{"formula": "LiTlF4", "sg": "P21212, #18", "xc": "PBE", "calculated density [g/cm^3]": 5.79, "formation energy ΔE_cp relative to the most competing phases [meV atom⁻¹]": 32, "cohesive energy [eV per atom]": 3.53}
{"formula": "KSiB3", "sg": "R-3m", "xc": "r2SCAN+rVV10", "mean atomic volume [Å³/atom]": 12.8}
{"formula": "PbSnSeS", "sg": "Pmc21, #26", "xc": "r2SCAN+rVV10", "heat of formation [eV per atom]": -0.57}
{"formula": "MnTiN2", "sg": "P3m1", "xc": "r2SCAN", "computed energy gap [eV]": 0.66}
{"formula": "Sr3Mn2N4", "sg": "C2, #5", "xc": "r2SCAN+rVV10", "mean atomic volume [Å³/atom]": 15.2}
{"formula": "Zn2VN3", "sg": "Cmc21, #36", "xc": "DD-r2SCANH with spin-orbit coupling", "E_g^dir − E_g (DD-r2SCANH) [eV]": 0.17}
{"formula": "Hf2Au2In", "sg": "P42/mnm, #136", "xc": "r2SCAN", "heat of formation [eV per atom]": -0.52}
{"formula": "AgCuF4", "sg": "P-1, #2", "xc": "r2SCAN", "mean atomic volume [Å³/atom]": 13.2}
{"formula": "BaO", "sg": "P4/nmm, #129", "xc": "r2SCAN", "mean atomic volume [Å³/atom]": 20.5}
{"formula": "Sr2AlOsO6", "sg": "Fm-3m", "xc": "r2SCAN", "largest atom-resolved magnetic moment [Bohr magnetons]": 1.30, "saturation magnetization [T]": 0.00, "energy gain of the FM state over the most stable alternative spin configuration [meV per magnetic atom]": -94}
{"formula": "Li2MnGe", "sg": "P4/nmm", "xc": "PBE", "magnetic moment per atom [Bohr magnetons per atom]": 0.00}
{"formula": "NiAs-type CrTe", "sg": "P63/mmc", "xc": "r2SCAN+rVV10", "heat of formation [eV per atom]": -0.36}
{"formula": "PbI2", "sg": "P42/mnm", "measured": "PbI2 (P-3m1): band gap = 2.32 eV (298 K, direct)", "xc": "HSE06", "computed minimum direct band gap [eV]": 2.90}
{"formula": "YbCuAs", "sg": "P63/mmc, #194", "case": "no spin", "xc": "r2SCAN", "computed energy gap [eV]": 0.00}
{"formula": "double perovskite NaLa2TaO6", "xc": "r2SCAN", "calculated density [g/cm^3]": 6.91, "formation energy ΔE_cp relative to the most competing phases [meV atom⁻¹]": -5, "cohesive energy [eV per atom]": 6.75}
{"formula": "KB2PO6", "sg": "Cc", "xc": "r2SCAN", "mean atomic volume [Å³/atom]": 10.7}
{"formula": "MgNiMn2F8", "sg": "Immm, #71", "xc": "PBE", "largest atom-resolved magnetic moment [Bohr magnetons]": 4.15, "saturation magnetization [T]": 0.62, "energy gain of the FM state over the most stable alternative spin configuration [meV per magnetic atom]": -66}
{"formula": "Ce3Si5", "sg": "P-62m, #189", "xc": "r2SCAN", "mean atomic volume [Å³/atom]": 22.1}
{"formula": "Na2ZrSe3", "sg": "C2/m, #12", "xc": "PBE", "calculated density [g/cm^3]": 4.22, "cohesive energy [eV per atom]": 4.02}
{"formula": "H3IO2", "sg": "P21, #4", "xc": "r2SCAN+D4", "magnetic moment per atom [Bohr magnetons per atom]": 0.00}
{"formula": "Ta3O7F", "sg": "Cmmm, #65", "xc": "DD-r2SCANH with spin-orbit coupling", "computed energy gap [eV]": 4.06}
{"formula": "Pr2CoPtO6", "sg": "P21/c, #14", "xc": "r2SCAN+U", "remark": "4f moments left out", "largest atom-resolved magnetic moment [Bohr magnetons]": 2.55, "saturation magnetization [T]": 0.00, "energy gain of the FM state over the most stable alternative spin configuration [meV per magnetic atom]": -2}
{"formula": "CsAgCoF6", "sg": "C2/c, #15", "xc": "r2SCANh", "computed minimum direct band gap [eV]": 2.38, "calculated density [g/cm^3]": 4.59}
{"formula": "Li2CuAu3Sn2", "sg": "P3m1, #156", "xc": "r2SCAN", "calculated density [g/cm^3]": 10.45, "formation energy ΔE_cp relative to the most competing phases [meV atom⁻¹]": 24, "cohesive energy [eV per atom]": 3.29, "density of states at the Fermi energy [per eV per atom]": 0.22}
{"formula": "La2SbAsTe", "sg": "P4/nmm, #129", "xc": "r2SCAN", "mean atomic volume [Å³/atom]": 31.5}
{"formula": "LuZnIn", "sg": "P-62m, #189", "xc": "r2SCAN", "mean atomic volume [Å³/atom]": 21.0}
{"formula": "Na2HgSnSe4", "sg": "I-42m", "xc": "r2SCAN+rVV10", "magnetic moment per atom [Bohr magnetons per atom]": 0.00}
{"formula": "Ni3S2", "sg": "Ia-3d, #230", "measured": "Ni3S2 (R32): cohesive energy = 4.3 eV per atom; Ni3S2 (hexagonal, R32): density = 5.87 g/cm³ (298 K)", "xc": "r2SCAN", "calculated density [g/cm^3]": 6.01, "formation energy ΔE_cp relative to the most competing phases [meV atom⁻¹]": 199, "cohesive energy [eV per atom]": 4.21, "density of states at the Fermi energy [per eV per atom]": 0.84}
{"formula": "NaReO3", "sg": "P-1, #2", "xc": "r2SCAN", "mean atomic volume [Å³/atom]": 12.6}
{"formula": "spinel CdCr2S4", "measured": "ordered moment = 3 μB (normal cubic spinel, single crystal, for Cr, 2 K, SQUID magnetometry), net moment = 0.857 μB/atom (at 2 K, by SQUID magnetometry, on a single crystal)", "xc": "r2SCAN+rVV10", "largest atom-resolved magnetic moment [Bohr magnetons]": 2.79, "saturation magnetization [T]": 0.52, "energy gain of the FM state over the most stable alternative spin configuration [meV per magnetic atom]": 12}
{"formula": "Rb2NaYH6", "sg": "Fm-3m, #225", "xc": "PBE", "mean atomic volume [Å³/atom]": 18.9}
{"formula": "AcAu2", "sg": "P6/mmm, #191", "xc": "PBE", "magnetic moment per atom [Bohr magnetons per atom]": 0.00}